First-principles data

- Cs2Li3GaO4 (space group Ibam): the RPA on the volume (on r2SCAN's orbitals) volume in the random-phase approximation 14.79 Å³/atom
- BaB2Se4 (space group Cccm): the RPA on the volume (on r2SCAN's orbitals) volume in the random-phase approximation 24.36 Å³/atom
- Na3AuO2 (space group P42/mnm): the RPA on the volume (on PBEsol's orbitals) volume in the random-phase approximation 17.98 Å³/atom; vs experiment: volume = 17.97 Å³/atom (diffraction)
- La2CCl (space group R-3m): the RPA on the volume (on r2SCAN's orbitals) volume in the random-phase approximation 23.27 Å³/atom; vs experiment: volume = 23.54 Å³/atom (diffraction)
- SbO2(OH) (space group Fdd2): the RPA on the volume (on r2SCAN's orbitals) volume in the random-phase approximation 13.89 Å³/atom
- Na6(PO4)2·H2O (space group C2/c): the RPA on the volume (on PBEsol's orbitals) volume in the random-phase approximation 11.31 Å³/atom; vs experiment: volume = 11.35 Å³/atom (diffraction)
- Ag2SiTe3 (space group Imm2): the RPA on the volume (on r2SCAN's orbitals) volume in the random-phase approximation 29.97 Å³/atom
- HfTiC2 (space group R-3m): the RPA on the volume (on r2SCAN's orbitals) volume in the random-phase approximation 11.29 Å³/atom
- Na3Sc2IrO6 (space group C2/m): the RPA on the volume (on PBEsol's orbitals) volume in the random-phase approximation 11.39 Å³/atom
- MgB2O4 (space group Pbcn): the RPA on the volume (on r2SCAN's orbitals) volume in the random-phase approximation 9.68 Å³/atom
- LiMnO4·3H2O (space group P63mc): the RPA on the volume (on r2SCAN's orbitals) volume in the random-phase approximation 9.14 Å³/atom
- SrB2O4 (space group Pbcn): the RPA on the volume (on r2SCAN's orbitals) volume in the random-phase approximation 12.16 Å³/atom; vs experiment: volume = 12.26 Å³/atom (293 K, diffraction)
- Na5AgO4 (space group C2/m): the RPA on the volume (on PBEsol's orbitals) volume in the random-phase approximation 14.85 Å³/atom
- Ruddlesden–Popper NaLaTiO4: the RPA on the volume (on PBEsol's orbitals) volume in the random-phase approximation 13.19 Å³/atom
- Li8TiO6 (space group R-3): the RPA on the volume (on r2SCAN's orbitals) volume in the random-phase approximation 8.20 Å³/atom
- AlAsO4·H2O (space group P-1): the RPA on the volume (on r2SCAN's orbitals) volume in the random-phase approximation 9.18 Å³/atom
- quartz-type BPO4 (space group P3121): the RPA on the volume (on r2SCAN's orbitals) volume in the random-phase approximation 9.42 Å³/atom; vs experiment: volume = 9.48 Å³/atom (diffraction)
- sulvanite-type Cu3TaTe4: the RPA on the volume (on r2SCAN's orbitals) volume in the random-phase approximation 26.08 Å³/atom
- Th3Ni2B2C3 (space group I4/mmm): the RPA on the volume (on r2SCAN's orbitals) volume in the random-phase approximation 14.43 Å³/atom
- YMoO3 (space group Pnma): the RPA on the volume (on r2SCAN's orbitals) volume in the random-phase approximation 12.17 Å³/atom
- CuInSiTe4 (space group I-4): the RPA on the volume (on r2SCAN's orbitals) volume in the random-phase approximation 30.96 Å³/atom
- Th2N2Te (space group I4/mmm): the RPA on the volume (on r2SCAN's orbitals) volume in the random-phase approximation 21.98 Å³/atom; vs experiment: volume = 21.81 Å³/atom (diffraction)
- thortveitite-type In2Ge2O7 (space group C2/m): the RPA on the volume (on r2SCAN's orbitals) volume in the random-phase approximation 12.87 Å³/atom; vs experiment: volume = 12.54 Å³/atom (diffraction)
- stannite Cu2CdSiTe4: the RPA on the volume (on r2SCAN's orbitals) volume in the random-phase approximation 27.85 Å³/atom
- Sr4H7 (space group Pm): the RPA on the volume (on r2SCAN's orbitals) volume in the random-phase approximation 16.32 Å³/atom
- Hf5Ge3B (space group P63/mcm): the RPA on the volume (on r2SCAN's orbitals) volume in the random-phase approximation 16.98 Å³/atom
- Li2GeO3 (space group Cmc21): the RPA on the volume (on r2SCAN's orbitals) volume in the random-phase approximation 10.54 Å³/atom; vs experiment: volume = 10.66 Å³/atom (diffraction)
- Ca3Ag2Zn2P4 (space group P-3m1): the RPA on the volume (on r2SCAN's orbitals) volume in the random-phase approximation 20.28 Å³/atom
- ThGeTe (space group I4/mmm): the RPA on the volume (on r2SCAN's orbitals) volume in the random-phase approximation 26.78 Å³/atom
- Li6FeH8 (space group Fm-3m): the RPA on the volume (on r2SCAN's orbitals) volume in the random-phase approximation 7.90 Å³/atom
- Na2TeO4 (space group Pbcn): the RPA on the volume (on PBEsol's orbitals) volume in the random-phase approximation 13.05 Å³/atom; vs experiment: volume = 13.22 Å³/atom (diffraction)
- BaLa2H7 (space group I4/mmm): the RPA on the volume (on r2SCAN's orbitals) volume in the random-phase approximation 14.63 Å³/atom